C₁₀H₁₀Br₄N₂Pt (C2/m) was studied in PET-MAD-S 1.6+D3(BJ) (machine-learned potential), where its volume per atom equals 12.4 Å3/atom.
Pb2ZnSTe2 (I4/mmm) was studied in SevenNet-0 (machine-learned potential), where its volume per atom equals 32.0 Å3/atom.
CsSe₃ (P1̄) (+1.6% uniaxial strain along [001]) was studied in r2SCAN, where its volume per atom equals 36.5 Å3/atom.
BaOsGeO₆ (P312) was studied in r2SCAN, where its volume per atom equals 14.5 Å3/atom.
Within PBEsol, Co₄CuNiAl₂ (Cmmm) is found to have a volume per atom of 11.1 Å3/atom.
Ti₃Si₅Ge (C2) (-2.25% uniaxial strain along [100]) was studied in PBEsol, where its volume per atom equals 13.9 Å3/atom.
Within r2SCAN, Mn₆CN₂ (P3̄1m) (remark: doubtful) is found to have a volume per atom of 10.1 Å3/atom.
Within EAM (force field), Ti₄NiAg (P4/mmm) is found to have a volume per atom of 16.7 Å3/atom.
Na3Ba3Sb2Bi (P-62m) (at 3 GPa) was studied in r2SCAN, where its volume per atom equals 32.8 Å3/atom.
Within PET-OMat-S (machine-learned potential), NbPSe (P4/nmm) is found to have a volume per atom of 18.9 Å3/atom. As measured, NbPSe (Immm) has a volume of 17.15 Å³/atom (diffraction).
Within r²SCAN+D3(BJ), AsS₂ (C2/m) (-1% uniaxial strain along [010]) is found to have a volume per atom of 22.7 Å3/atom.
Within rev-vdW-DF2, PtNb₂S₆ (C2/m) (at 1.5 GPa) is found to have a volume per atom of 18.5 Å3/atom.
Within PBEsol, Li₂InGaSe₂Te₂ (Aem2) is found to have a volume per atom of 27.7 Å3/atom.
Within r2SCAN, ZnInPO (Pmc2₁) (-0.75% uniaxial strain along [100]) is found to have a volume per atom of 17.7 Å3/atom.
Within PBEsol, LaY2ScP4 (Imma) (-2.25% biaxial strain in the (001) plane) is found to have a volume per atom of 21.6 Å3/atom.
Within r2SCAN, V₃NbCo₂ (P4/mmm) (remark: doubtful) is found to have a volume per atom of 13.3 Å3/atom.
Within GFN1-xTB (tight binding), CSi₇ (P4̄m2) is found to have a volume per atom of 18.8 Å3/atom.
Within HSE06, Rh₅TlAl₄ (P4/mmm) is found to have a volume per atom of 14.0 Å3/atom.
Within PBEsol, In₃BN₄ (R3̄m) (at 6 GPa) is found to have a volume per atom of 10.5 Å3/atom.
Within PBEsol, Zn2InSb2 (I4/mmm) is found to have a volume per atom of 23.7 Å3/atom.
Within PBEsol, CaMn₂N₃ (Cmcm) is found to have a volume per atom of 12.5 Å3/atom.
scheelite calcium tungstate was studied in BEEF-vdW, where its volume per atom equals 13.8 Å3/atom. Measurements on it find a volume of 13.03 Å³/atom (diffraction).
Within r2SCAN, RbBrCl₂ (R3̄m) (+1% biaxial strain in the (0001) plane) is found to have a volume per atom of 31.1 Å3/atom.
Within HSE06, U2PdC2 (I4/mmm) (remark: doubtful) is found to have a volume per atom of 16.4 Å3/atom.
Within rVV10, chlorothiazide (C₇H₆ClN₃O₄S₂) (P1) (remark: doubtful: the cell isn't fully relaxed) is found to have a volume per atom of 11.3 Å3/atom. In the lab, it shows a volume of 11.34 Å³/atom (130 K, diffraction).
Within PET-OMat-S (machine-learned potential), TbMnSb2 (P4/nmm) is found to have a volume per atom of 24.0 Å3/atom.
hcp Ar (P63/mmc) was studied in HSE06+D3, where its volume per atom equals 42.9 Å3/atom.
MgCdZnSe3 (Imm2) was studied in PBEsol, where its volume per atom equals 25.5 Å3/atom.
RuRhCo2Al4 (I4/mmm) (+0.75% biaxial strain in the (001) plane) was studied in SevenNet-l3i5 (machine-learned potential), where its volume per atom equals 12.7 Å3/atom.
Al4Se4BrClI2 (P1) was studied in rev-vdW-DF2 (remark: doubtful: it relaxed to a cell whose proportions differ from the given one's by over 8%), where its volume per atom equals 29.8 Å3/atom.
Within PBEsol, YTlSeTe (P6̄m2) is found to have a volume per atom of 30.3 Å3/atom.
Ti₂WMoCo₈ (P3m1) (at 1.5 GPa) was studied in PBEsol, where its volume per atom equals 11.6 Å3/atom.